Calculated properties

## InZr₃ in P6₃/mmc
r2SCAN results
mean atomic volume: 22.4 Å3/atom
experiment: InZr3 (Pm-3m): volume 22.18 Å³/atom (diffraction)

## ThNCl in P4/nmm
r2SCAN+rVV10 results
ρ_calc: 8.10 g/cm^3
energy relative to competing phases: -327 meV per atom
E_coh per atom: 6.67 eV per atom

## La₃BaSe₄ in P6₃/mmc
r2SCAN results
r2SCAN plasma frequency: 3.49 eV
300 K resistivity of 8-nm-wide square nanowires calculated with the r²SCAN functional: 54.7 μΩ cm
electron-phonon resistivity at 77 K in the Ziman approximation: 8.36 μΩ cm
r2SCAN Drude scattering time τ at 300 K: 9.6 fs
phonon-limited temperature coefficient of resistivity α (r2SCAN, 300 K): 0.346 % per K
r2SCAN electrical resistivity anisotropy ratio (max/min): 1.66

## CuTbPbSe₃ in Pnma
r2SCAN results
formation energy per atom: -1.19 eV per atom

## Au₄Pd₂Pr in I4/mmm
r2SCAN results
formation energy per atom: -0.53 eV per atom

## TiGeO₄ in Cmmm, gap: own, wavelength: 589, thickness: 500
r2SCAN with independent particles and r2SCANh's gap, at long wavelengths results
static refractive index in the independent-particle approximation: 2.225
zero-frequency birefringence at the independent-particle level: 0.161

## V₂ScO₆ in Cm
r2SCANh results
remark: the magnetic order is undecided
largest atom-resolved magnetic moment: 0.69 μ_B
magnetization: 0.10 T
energy of the lowest non-ferromagnetic order relative to the ferromagnetic state: 0.0 meV per magnetic atom

## Bi₂BaO₆ in P-31m, temperature: 300
Boltzmann equation in the hybrid HSE06 results
direction-averaged lattice thermal conductivity κ_lat at 300 K from the HSE06 phonon BTE: 4.57 W/(m K)
lowest principal lattice thermal conductivity (LTC) at 300 K from an HSE06 phonon BTE calculation: 2.61 W/(m K)
lattice thermal conductivity anisotropy ratio κ_max/κ_min at 300 K (BTE, HSE06): 2.13
mean ratio of phonon linewidth to phonon frequency at 300 K from the Boltzmann equation with HSE06 force constants: 1.35 %
proportion of lattice thermal conductivity due to interband phonon tunnelling at 300 K (Boltzmann transport, HSE06): 2.98 %

## PbPrNa in Pnma
r2SCAN results
incompressibility: 38 GPa

## Mg₄Bi₂O₉ in P-3c1
r2SCAN results
magnetization M: 0.00 μB/atom

## In₃Na₂Ge in P3m1
r2SCAN results
incompressibility: 37 GPa

## V₂CoCaBa₂F₁₄ in C2/c
r2SCAN+U results
mean atomic volume: 13.7 Å3/atom

## Al₂Zn₂O₅ in R3m
r2SCAN results
lattice contribution to the thermal conductivity along a at 300 K (Boltzmann transport, r2SCAN functional): 18.14 W/(m K)
b-axis κ_l at T = 300 K obtained by solving the BTE with the r²SCAN functional: 18.14 W/(m K)
r2SCAN BTE lattice thermal conductivity along c at 300 K: 11.00 W/(m K)
r2SCAN BTE mean free path Λ_50 at 50% thermal conductivity accumulation at 300 K: 31.5 nm
isotope-pure κ_ph at T = 300 K, averaged over directions (BTE, r2SCAN): 16.40 W/(m K)
four-phonon (4ph) share of scattering among the phonons responsible for heat transport at 300 K from the Peierls–Boltzmann equation in r2SCAN: 6.7 %

## L21 InCu₂Er
r2SCAN results
mean atomic volume: 17.4 Å3/atom
experiment: volume 17.58 Å³/atom (diffraction)

## In₂Mg₄N in I4₁/amd
r2SCAN results
spin polarization of the current (negative for minority spin): 0.00 %
minimum plasma frequency over all directions: 1.67 eV
ħω_p (largest principal component): 4.45 eV
ρλ product: 31.8 10⁻¹⁶ Ω m²
ρ_0λ along the optimal transport axis: 23.0 10⁻¹⁶ Ω m²
ρ × λ (worst-case axis): 138.9 10⁻¹⁶ Ω m²

## AgCu2AsS4 in I-42m, (001) surface
r2SCAN results
ionisation energy: 5.23 eV

## DyMoB4 in Pbam
HSE06 results
remark: 4f levels left out
calculated bandgap: 0.48 eV

## rock-salt HfC in Fm-3m
PBEsol results
electron-phonon resistivity ρ_e-ph at 300 K in the lowest-resistivity direction (SOC included): 15.30 μΩ cm
resistivity anisotropy ρ_max/ρ_min with SOC: 1.00
Ziman resistivity ρ_e-ph at T = 77 K with spin-orbit coupling (SOC): 1.14 μΩ cm
phonon-limited TCR at 300 K with SOC: 0.513 % per K
Drude relaxation time at 300 K with spin-orbit coupling: 29.9 fs
Drude plasma frequency ω_p from PBEsol with SOC: 3.27 eV

## α-Zn3(PO4)2 in C2/c, compare: elements
LDA results
V_0 (LDA): 12.03 Å3/atom
E_f (LDA): -2.218 eV per atom
experiment: volume 12.80 Å³/atom (diffraction); Zn3(PO4)2 (phase not stated): formation enthalpy -2892 kJ/mol (298 K)

## GaAu₃Na₄ in I4/mcm
r2SCAN results
mean atomic volume: 21.8 Å3/atom

## In₆ZrLi in P4/mmm
r2SCAN results
ρ_calc: 7.31 g/cm^3
energy relative to competing phases: 30 meV per atom
E_coh per atom: 2.96 eV per atom
total density of states (TDOS) at E_F: 0.37 per eV per atom

## Be₂MgSe₃ in Cc
HSE06 results
calculated smallest valence-to-conduction band separation at the same k-point: 3.85 eV
calculated electronic band gap E_g with SOC included: 3.43 eV

## Ni₃Ca₂Si₅ in Ibam
r2SCAN results
incompressibility: 117 GPa

## double perovskite WMnBa₂O₆
r2SCAN+U results
remark: without scattering by spins
a-axis lattice thermal conductivity κ_lat at 300 K (r2SCAN+U, phonon BTE): 4.31 W/(m K)
κ_lat,b (300 K, BTE, r²SCAN+U): 4.31 W/(m K)
lattice thermal conductivity along the c axis at 300 K (BTE, r2SCAN+U): 4.31 W/(m K)
largest principal value of the r2SCAN+U BTE lattice thermal conductivity tensor at 300 K: 4.31 W/(m K)
average lattice thermal conductivity of the isotopically pure crystal at 300 K (BTE, r2SCAN+U): 4.32 W/(m K)